## SnZnS2 (R3m)
HSE06 results
calculated energy band gap: 1.60 eV

## InTe (C2/m), on the lattice of InSe
HSE06+D3(BJ) results
calculated energy band gap: 0.85 eV
expt.: unstrained InTe (I4/mcm): band gap = 0.22 eV (polycrystal, optical absorption)

## intermetallic Cu₄Zn₃Al (I4/mmm)
HSE06 results
calculated energy band gap: 0.00 eV

## indium gallium aluminum antimonide (In₂GaAlSb₄) (Pm)
HSE06 results
calculated energy band gap: 0.45 eV

## intermetallic WMoRu₅Rh (Amm2)
r2SCAN results
calculated energy band gap: 0.00 eV

## PbMg₂SiAs₄ (I4̄)
TASK results
calculated energy band gap: 1.06 eV

## alpha-zinc diphosphide, -1.5% axial strain in the [001] direction
r2SCAN results
calculated energy band gap: 1.58 eV
expt.: unstrained ZnP2 (P41212): band gap = 2.14 eV (300 K, indirect absorption edge)

## Pb₅S₃Se₂ (R3̄m), -4.5% strain along [0001], no Poisson relaxation
PBEsol results
calculated energy band gap: 0.00 eV

## Na₂TeCl₂Br₄ (I4/m)
r2SCAN results
remark: doubtful: it relaxed to a cell whose proportions differ from the given one's by over 8%
calculated energy band gap: 2.50 eV

## LiNbO3-type lithium tantalate, +3% axial strain in the [0001] direction
optB88-vdW results
calculated energy band gap: 3.92 eV
expt.: unstrained LiTaO3 (R3c): band gap = 4.8 eV

## AuHg2BSe2S2 (Pmn21)
r2SCAN results
calculated energy band gap: 0.81 eV

## Mg₄TeSe₃ (Pm3̄m)
HSE06 results
calculated energy band gap: 2.00 eV

## silver copper fluoride (AgCuF₆) (P312), +3.6% shear, axes [112̄0] and [11̄00]
WC results
remark: doubtful: a missing or small moment may come from starting with too little spin, or none
calculated energy band gap: 0.00 eV

## Cs4AuAgAs2 (C2/m)
r2SCAN results
calculated energy band gap: 1.17 eV

## Ta5Pd2 (I4/mmm)
HSE06 results
calculated energy band gap: 0.00 eV

## cesium iron fluoride (CsFeF₆) (R3̄m)
GW (G₀W₀@r2SCAN) results
calculated energy band gap: 5.66 eV

## Ta3CrMo2 (P4/mmm)
PBEsol results
calculated energy band gap: 0.00 eV

## magnesium mercury zinc selenide (MgHgZnSe₃) (Cm)
HSE06 results
calculated energy band gap: 1.74 eV

## HfRb₂Cl₂I₄ (C2/m), +1% axial strain in the [100] direction
HSE06 results
calculated energy band gap: 3.37 eV

## PbLi₂GeS₄ (I4̄2m)
HSE06 results
calculated energy band gap: 3.05 eV
expt.: optical gap = 2.41 eV (reported as an indirect gap, at an unstated temperature)

## rubidium lithium bismuth chloride (RbLi₂BiCl₆) (R3̄)
PBEsol results
calculated energy band gap: 3.73 eV

## intermetallic ZrPdNiAl (F4̄3m)
HSE06 results
calculated energy band gap: 0.00 eV

## sodium cesium niobium oxide (Na₂CsNbO₄) (I4̄2m)
HSE06 results
calculated energy band gap: 5.44 eV

## delafossite LaCuO2 (R-3m)
HSE06 results
calculated energy band gap: 3.96 eV

## intermetallic ZrRuNiZn (F4̄3m)
optB88-vdW results
calculated energy band gap: 0.00 eV

## Ba2Cu (I4/mmm), on the lattice of Ba2Ag
HISS results
calculated energy band gap: 0.00 eV

## Cu2O (Pn-3m), at 2 GPa
HISS results
calculated energy band gap: 2.84 eV
expt.: Cu2O (cuprite, Pn-3m) at ambient pressure: band gap = 2.17 eV

## intermetallic Zr₂Co (I4/mcm)
HLE17 results
calculated energy band gap: 0.00 eV
expt.: band gap = 0 eV (a metal, no gap)

## zirconium molybdenum carbide (Zr₂MoC) (P6̄m2)
LDA results
calculated energy band gap: 0.00 eV

## sodium gold carbide (NaAuC₂) (P4/mmm)
HSE06 results
calculated energy band gap: 2.09 eV

## Br (bromine) (P2₁/c)
PBEsol0 results
calculated energy band gap: 2.74 eV

## intermetallic TiNbRu₂ (P4/mmm)
r2SCAN results
calculated energy band gap: 0.00 eV